Computed values

Formula & Symmetry & Case & Theory & Remark & Result & experiment \\
\hline
Ti₄GaN₂ & Cmcm, orthorhombic & - & DFT (r2SCAN) & - & energy of formation -1.38 eV per atom & - \\
Li₈Ca₅MgSi₄N₁₂ & C2/m, monoclinic & - & DFT (r2SCAN) & - & volume 10.9 Å³ per atom & - \\
Au₂Ti₄N₃ (0001) & P3̄m1, trigonal & - & DFT (r2SCAN) & - & adsorption energy of whole H2O in r2SCAN -0.27 eV & - \\
Sr₃Rh₄ & Immm, orthorhombic & - & DFT (PBEsol) & - & bulk modulus 57 GPa & - \\
TaW₂Mo (001) & Pmma, orthorhombic & - & DFT (r2SCAN) & - & work function 4.64 eV & - \\
NaNbSeS & P-6m2 & - & hybrid DFT (HSE06) & - & net moment 0.00 μB per atom & - \\
HfReSi & P-62m & - & DFT (r2SCAN) & - & bulk modulus 232 GPa & - \\
La₈LuSc₇SbAsSe₁₂S₈Br₂ & P1, triclinic & neutral Sc vacancy, scandium chemical potential at its upper limit & DFT (r2SCAN) & - & defect formation energy 4.95 eV & - \\
ZnO (zinc(II) oxide) & Pbca, orthorhombic & La incorporated on the Zn sublattice & a hydrogen-like model (on r2SCAN's band mass) & a hydrogen-like estimate & La's donor level below the conduction-band bottom, by HSE06 0.04 eV; defect's deepest level by HSE06, from the nearer band edge 0.04 eV & - \\
Cu2BeSiTe4 & I-42m & - & hybrid DFT (HSE06) & - & calculated band gap 0.87 eV & - \\
CrSn₆Ge₆Te₁₃ (123̄2) & R3, rhombohedral & - & DFT (r2SCAN) & - & surface energy 0.27 J/m² & - \\
Tc3N & P6322 & (11-21) surface & RPBE & - & adsorption energy of N by RPBE -0.90 eV & - \\
Y₂NiRu & Fm3̄m, cubic & - & DFT (r2SCAN) & - & shear modulus 49 GPa; Young's modulus 126 GPa & - \\
In₂TeS & R3m, rhombohedral & - & the study of doping limits (r2SCAN+rVV10, against HSE06's band edges) & - & p-type doping limit above the valence-band top -0.23 eV & - \\
Li₃BiO₄ (110) & P4₂/mnm, tetragonal & - & r2SCAN+rVV10 & - & surface energy 0.76 J/m² & - \\
Cu₂BeSiTeSe₃ & Pc, monoclinic & - & hybrid DFT (HSE06) & - & volume 21.2 Å³ per atom & - \\
Rb₂Zn₃Se₄ & Ibam, orthorhombic & - & hybrid DFT (HSE06) & - & calculated band gap 3.02 eV & - \\
yellow indium(I) chloride (211) & - & - & r2SCAN+rVV10 & - & surface energy 0.26 J/m² & - \\
CuUO₃Cl & Imma, orthorhombic & - & r2SCAN+rVV10 & - & net moment 0.00 μB per atom & - \\
Cu₁₃Ta₂Nb₁₀O₃₆ & C2/m, monoclinic & - & DFT (r2SCAN) & the magnetic order is undecided & net moment 0.02 μB per atom & - \\
Ti₈Ir₄PtAu₃Zn₂ & Cmmm, orthorhombic & - & DFT (r2SCAN) & - & shear modulus 63 GPa; Young's modulus 169 GPa & - \\
beta-diniobium nitride & P3̄1m, trigonal & - & DFT (r2SCAN) & - & bulk modulus 271 GPa & - \\
MgZnAl2GeTe3 & Pmm2 & - & hybrid DFT (HSE06) & - & net moment 0.00 μB per atom & - \\
HoErTaB₆ (112̄1) & P6̄m2, hexagonal & - & r2SCAN+rVV10 & - & surface energy 2.73 J/m² & - \\
NiV₂O₆ (nickel metavanadate) & C2/m, monoclinic & - & DFT (r2SCAN) & - & volume 12.4 Å³ per atom & NiV2O6 (P-1): volume = 10.88 Å³/atom (diffraction) \\
ZrRu₂ & P6₃/mmc, hexagonal & - & DFT (r2SCAN) & - & calculated band gap 0.00 eV & band gap = 0 eV (C14, a metal, no gap) \\
La2Al2Si2As & R-3m & - & r2SCAN+rVV10 & - & net moment 0.00 μB per atom & - \\
AgCuAl₂S₄ & I4̄2m, tetragonal & - & an optimally tuned hybrid (PBE-based, with a spin-orbit correction) & - & calculated excess of the least direct gap over the band gap, by the optimally tuned hybrid 0.00 eV & - \\
CaSiS₃ & C2/c, monoclinic & - & hybrid DFT (HSE06) & - & calculated band gap 3.64 eV & - \\
KTl3Cr2V2Cl10F2 & P1 & - & DFT (r2SCAN) & - & density 4.22 g/cm³; energy above competing phases 21 meV/atom; cohesive energy 3.63 eV/atom & - \\
Ni₄Cd₂Ga₃ (001) & I4/mmm, tetragonal & spin-paired calculation & DFT (r2SCAN) & - & surface energy 0.75 J/m² & - \\
VNiB₃ (010) & Cmcm, orthorhombic & - & DFT (r2SCAN) & - & work function 5.13 eV & - \\